[GGA-PBE] rhombohedral KNbO3, (0001) biaxial strain, ε = -2.25%: volume = 12.9 Å³/atom; vs measured: unstrained KNbO3 (P4mm): volume = 12.98 Å³/atom (diffraction)
[DFT-LDA] Li4Cl3F (Pm-3m): volume = 13.9 Å³/atom
[DFT-LDA] Pb2HgTe3 (P-3m1): volume = 30.1 Å³/atom
[DFT-LDA] VMoC (I-4m2): energy of formation = -0.24 eV/atom
[GLLB-SC] Cs2HgO2 (I4/mmm): hole mass (harmonic mean over directions) = 1.715 m_e
[AM05] B2 TiOs (Pm-3m) (remark: doubtful): mean Fermi velocity = 6.890 10⁵ m/s
[PET-OMat-S (machine-learned potential)] YScAl2N4 (P4mm): lowest optical phonon at the zone centre (negative if imaginary) = -237.4 cm⁻¹
[r²SCAN] LiOsO3 (R3c), cell parameters taken from LiNbO3: computed band gap = 0.00 eV
[PET-OMat-S (machine-learned potential)] Ti2WRu3 (P4/mmm): shear modulus (Hill average) = 107.2 GPa, Young's modulus (Hill average) = 279.4 GPa, elastic constant C11 = 401.3 GPa, elastic constant C12 = 137.8 GPa, elastic constant C13 = 171.5 GPa, elastic constant C33 = 355.9 GPa
[HSEsol] BeZnS2 (P-4m2): computed smallest direct gap = 4.064 eV
[PBEsol+D3(BJ)] 1T-SnS2, (0001) biaxial strain, ε = +0.5%: hole mass (harmonic mean over directions) = 0.417 m_e
[EAM (force field)] bcc Nb, uniaxially strained by -1% along [110]: volume = 18.1 Å³/atom; vs measured: unstrained Nb (Im-3m): volume = 17.98 Å³/atom (diffraction)